[HSE06] RuPtGaAl [F-43m, #216]: average volume per atom = 13.7 A^3/atom
[r2SCAN+SOC] Sc4SnN2Se [P-6m2]: average volume per atom = 16.2 A^3/atom
[HISS] TiS [P-62m]: average volume per atom = 16.4 A^3/atom; vs experimental value: TiS (R-3m): volume 14.86 Å³/atom (diffraction)
[r2SCAN] La3FeNiAu2 [Cm, #8] (remark: not the ground state): average volume per atom = 24.6 A^3/atom
[r2SCAN] YScCu2 [P4/mmm, #123]: average volume per atom = 18.8 A^3/atom
[HISS] Cu2ZnBr4 [P-42m, #111]: average volume per atom = 25.9 A^3/atom
[r2SCAN] CdCu2Zn2Se5 [R3m, #160]: average volume per atom = 22.7 A^3/atom
[SG4] Ti6CuTe2 [P-62m, #189]: average volume per atom = 17.1 A^3/atom
[HSE06] Cu3Sc3SiSe8 [P-4, #81], (001) plane strained biaxially by -3.6%: average volume per atom = 24.5 A^3/atom
[PBEsol] RbNaS [P4/nmm, #129], +1% uniaxial strain parallel to [001]: average volume per atom = 27.3 A^3/atom; vs experimental value: unstrained RbNaS (P4/nmm): volume 27.78 Å³/atom (diffraction)
[SCAN] TiN [Pm-3m, #221] (remark: doubtful: the cell isn't fully relaxed): average volume per atom = 11.6 A^3/atom; vs experimental value: TiN (Fm-3m): volume 9.49 Å³/atom (diffraction)
[r2SCAN] Ca4AgZn [P4/mmm, #123]: average volume per atom = 30.5 A^3/atom
[HSE12s+SOC] Ir4In4AlB [C2/m, #12]: average volume per atom = 16.6 A^3/atom
[HSE06] Y2PtTe [R3m]: average volume per atom = 27.3 A^3/atom
[SevenNet-l3i5 (machine-learned potential)] GaVO4 [P2/c, #13]: average volume per atom = 10.1 A^3/atom
[SevenNet-0 (machine-learned potential)] VRh [Cmmm]: average volume per atom = 13.7 A^3/atom; vs experimental value: VRh (P4/mmm): volume 13.58 Å³/atom (diffraction)